Li2CdPb (F-43m): calculated and measured properties

Volume: calculated: PBE+D3(BJ) 20.07 Å³/atom; DFT (r2SCAN) 20.68 Å³/atom; DFT (PBEsol) 20.16 Å³/atom; revPBE 22.32 Å³/atom; PET-OMat-S (machine-learned potential) 21.51 Å³/atom; LAK 22.37 Å³/atom | experiment: 19.97 Å³/atom (diffraction)
Lattice constant a: calculated: DFT (r2SCAN) 6.907 Å | experiment: 6.837 Å (diffraction)